Benchmark for SrAg (Pnma)

### Volume
| source | value | notes |
|---|---|---|
| r2SCAN+rVV10 | 30.9 Å³/atom | calculated |
| r²SCAN | 31.61 Å³/atom | calculated |
| experiment | 31.64 Å³/atom | diffraction |